Computed values

α-BaZn2As2; HSEsol; unit-cell parameter a: 9.935 Å; unit-cell parameter b: 4.211 Å; unit cell dimension c: 10.785 Å [experiment: a = 10.01, b = 4.246, c = 10.91 Å (diffraction, on the paper's own axes)]
α-dicobalt silicide; PBEsol; unit-cell parameter a: 4.806 Å; unit-cell parameter b: 3.671 Å; unit cell dimension c: 6.975 Å [experiment: a = 4.918, b = 3.738, c = 7.109 Å (diffraction, on the paper's own axes)]
cubic calcium zirconium oxide [Pm-3m]; revPBE+D3; unit-cell parameter a: 4.116 Å [experiment: a = 4.02 Å (diffraction)]
rhombohedral perovskite lanthanum aluminum oxide; r²SCAN; unit-cell parameter a: 5.366 Å; unit cell dimension c: 13.105 Å [experiment: a = 3.79 Å (pseudo-cubic perovskite, single crystal, pseudo-cubic lattice parameter)]
D022 VPt3 [I4/mmm]; r²SCAN+rVV10; unit-cell parameter a: 3.848 Å; unit cell dimension c: 7.879 Å [experiment: a = 3.839, c = 7.796 Å (diffraction)]
C16 Zr2Ni [I4/mcm]; B3LYP; unit-cell parameter a: 6.493 Å; unit cell dimension c: 5.349 Å [experiment: a = 6.47, c = 5.24 Å (CuAl2 type, X-ray diffraction)]
chalcopyrite cadmium germanium diarsenide [I-42d]; r²SCAN-L; unit-cell parameter a: 6.023 Å; unit cell dimension c: 11.349 Å [experiment: a = 5.943, c = 11.217 Å (tetragonal)]
kagome metal CsTi3Bi5; rev-vdW-DF2; unit-cell parameter a: 5.789 Å; unit cell dimension c: 9.424 Å